How well do first-principles methods describe KNi2Se2 (I4/mmm)?

Band gap. Experiment gives 0 eV (a metal, no gap). Calculations give 0.00 eV with PBEsol+DMFT, 0.00 eV with PW91, 0.00 eV with LAK, 0.00 eV with HSE06, 0.00 eV with WC, 0.00 eV with mBEEF, 0.00 eV with rSCAN, 0.00 eV with AM05, 0.00 eV with PBEsol, 0.00 eV with revTPSS, 0.00 eV with vdW-DF3-opt1, 0.00 eV with LDA, 0.00 eV with r²SCAN and 0.00 eV with MS1.

Volume. Experiment gives 20.49 Å³/atom (300 K, diffraction). Calculations give 19.81 Å³/atom with MACE-MPA-0 (machine-learned potential), 19.39 Å³/atom with vdW-DF-cx, 19.51 Å³/atom with WC, 18.31 Å³/atom with LDA, 19.16 Å³/atom with vdW-DF3-opt1, 20.61 Å³/atom with PBE, 19.69 Å³/atom with r2SCAN+rVV10, 20.9 Å³/atom with SevenNet-0 (machine-learned potential), 19.94 Å³/atom with r²SCAN, 19.2 Å³/atom with PBEsol, 20.43 Å³/atom with SevenNet-l3i5 (machine-learned potential), 19.7 Å³/atom with rev-vdW-DF2, 19.71 Å³/atom with revTPSS and 20.41 Å³/atom with PET-OMat-S (machine-learned potential).

Lattice constant c. In the lab it is 13.414 Å (tetragonal ThCr2Si2-type, powder, diffraction) and 13.412 Å (300 K, diffraction). Calculations give 13.02 Å with r²SCAN and 12.8 Å with PBEsol.

Superconducting temperature. Measurements give 0.8 K (by heat capacity, on a powder). Calculations give 4.1 K with isotropic Eliashberg theory in PBEsol and 4.2 K with anisotropic Eliashberg theory in PBEsol.

Debye temperature. In the lab it is 211 K (ThCr2Si2-type tetragonal, powder, calorimetric, specific heat). Calculations give 241.8 K with PBEsol.

Lattice constant a. Measurements give 3.909 Å (300 K, diffraction), 3.904 Å (diffraction) and 3.91 Å (tetragonal ThCr2Si2-type, powder, diffraction). Calculations give 3.913 Å with r²SCAN and 3.876 Å with PBEsol.